DFT results

InB4PSb4 (space group I-4) was studied in PBEsol, where its energy of formation equals 0.3 eV per atom.
Ca3MgO (space group Pm-3m) was studied in BLYP, where its energy of formation equals -1.3 eV per atom.
Within MACE-MPA-0 (machine-learned potential), BeTe (space group F-43m) (-1.5% uniaxial strain along [001]) is found to have an energy relative to the unstrained cell of 1.018 meV/atom and a uniaxial stress, positive in tension of -0.921 GPa.
Ba4ZnCd (space group P2/m) was studied in HISS, where its volume equals 47 Å³ per atom.
V4IrAu (space group P4/mmm) was studied in WC, where its theoretical band gap equals 0.0 eV.
Within HSE06+D3, YTeBr (space group Pmmn) (+1% isotropic strain within the (001) plane) is found to have a volume of 36 Å³ per atom.
TaNbMo8 (space group Cmmm) (+2% biaxial strain in the (001) plane) was studied in MACE-MPA-0 (machine-learned potential) (remark: without LO-TO splitting), where its top optical phonon equals 239 cm⁻¹.
Ca3SnS4 (space group P4/mmm) was studied in LDA, where its lowest optical phonon at the zone centre (negative if imaginary) equals 61.39 cm⁻¹.
Within SevenNet-l3i5 (machine-learned potential), PdAu3N (space group Pm-3m) is found to have a bulk modulus of 200 GPa.
ScAuGe (space group P63mc) (-1% [11-20] uniaxial strain) was studied in PBEsol, where its volume equals 18 Å³ per atom. In the lab, unstrained ScAuGe (P63mc) shows a volume of 18.34 Å³/atom (diffraction).
Within LDA, Pb3S2Se (space group P-3m1) is found to have a bulk modulus of 62 GPa.
Within HISS, TiCoAl (space group I4mm) (uniaxial [001] strain of -1.5%, laterally clamped) is found to have a density of states within about 0.2 eV of the Fermi level of 0.521 states/eV per atom and a mean Fermi velocity of 3.309 10⁵ m/s.
Within HSE06, TiIrPtNi (space group Pmmm) is found to have an energy of formation of -0.8 eV per atom.
Mo4Rh3Pt (space group Cmm2) was studied in PBEsol, where its bulk modulus equals 299 GPa.
Within HSE06, LaHfBiO6 (space group P312) (remark: without LO-TO splitting) is found to have a top optical phonon of 644 cm⁻¹.
Ba3Eu3Ca2Mg4 (space group I4/mmm) was studied in r2SCAN (remark: not the ground state), where its net moment equals 1.9 μB per atom.